Experiment gives Sb2S2Se (alloy, Pnma) a band gap of 1.42 eV (film, optical transmission). According to rev-vdW-DF2, Sb2S2Se [R-3m] has a computed band-gap energy of 0.30 eV.
At the hybrid DFT (HSE06) level, manganese gallium germanide (Mn6GaGe) [P4/mmm] (under biaxial strain of +1% in the (100) plane) shows a net magnetic moment μ of 1.01 Bohr magnetons per atom.
According to DFT (r2SCAN), Zn3CdHg2S6 [P1] has a polycrystalline shear modulus in the Voigt-Reuss-Hill approximation of 23.73 GPa, a Young's modulus (Voigt–Reuss–Hill average) of 63.75 GPa, a Poisson's ratio (Voigt–Reuss–Hill average) of 0.343, a polycrystalline longitudinal sound velocity of 4.229 km/s and an aggregate shear-wave velocity VS of 2.065 km/s.
At the hybrid DFT (HSE06) level, Co3PtCu2 intermetallic [Amm2] (remark: doubtful: it includes the strain energy of another functional's geometry) shows a formation energy of -0.11 eV per atom.
At the r2SCAN+SOC level, Ti3HfCN3 [P4/mmm] (remark: doubtful: it includes the strain energy of another functional's geometry) shows a formation energy of -1.70 eV per atom.
At the BEEF-vdW level, Sc2Cu9Ga intermetallic [P4/mmm] shows a computed band-gap energy of 0.00 eV.
At the rev-vdW-DF2 level, VS2 (vanadium disulfide) [P-6m2] (in the MoS2 lattice) shows a net magnetic moment μ of 0.27 Bohr magnetons per atom.
At the DFT (PBEsol) level, potassium silver gold arsenide (K3Ag2AuAs2) [C2/m] (under biaxial strain of +1.2% in the (001) plane) shows an average electron effective mass of 0.25 m_e.
At the PET-OMAD-S (machine-learned potential) level, Mg2RuIn intermetallic [P63/mmc] shows a formation energy of -0.05 eV per atom.
At the hybrid DFT (HSE06) level, magnesium zinc cadmium selenide (Mg4Zn3CdSe8) [C2] (uniaxial [001] strain of +1.5%) shows an average electron effective mass of 0.17 m_e.
According to PBEsol+DMFT, magnesium cobalt iron boride (MgCoFe2B) [P4/mmm] has a highest long-lived on-site d-electron moment in the paramagnetic (PM) phase of 1.597 Bohr magnetons, a largest instantaneous d-shell magnetic moment of 2.168 Bohr magnetons and a quasiparticle mass enhancement factor m*/mb of 3.857.
At the revTPSS level, Ti2Ru intermetallic [P-3m1] shows a D(E) averaged from about 0.2 eV below to about 0.2 eV above EF of 0.878 states/eV per atom, a spin polarization near EF of 0.82 % and a maximum local spin moment of 0.948 Bohr magnetons.
At the PET-OMat-S (machine-learned potential) level, Zn4CuCaBaGe3 [P-4m2] (under biaxial strain of -3% in the (001) plane) shows an average volume per atom of 19.9 A^3/atom.
According to SevenNet-0 (machine-learned potential), Au2RuO2F4 [C2/m] has an average volume per atom of 18.4 A^3/atom.
According to DFT (r2SCAN), Cu3AuS2 [R32] has a mh* (harmonic average over directions) of 1.379 m_e.
In experiments on unstrained SnV3 (Pm-3n), a = 4.958 Å (diffraction). According to DFT (r2SCAN), A15 SnV3 [Pm-3n] (under biaxial strain of -1.5% in the (111) plane) has a cell parameter a of 4.927 Å, a volumetric mass density of 7.546 g/cm³, a mean nearest-neighbour (NN) spacing of 2.538 Å, a min. V–1NN distance of 2.466 Å, a largest V–ligand distance in the first coordination shell of 3.113 Å and a strain component in the direction normal to (111) of 2.471 %.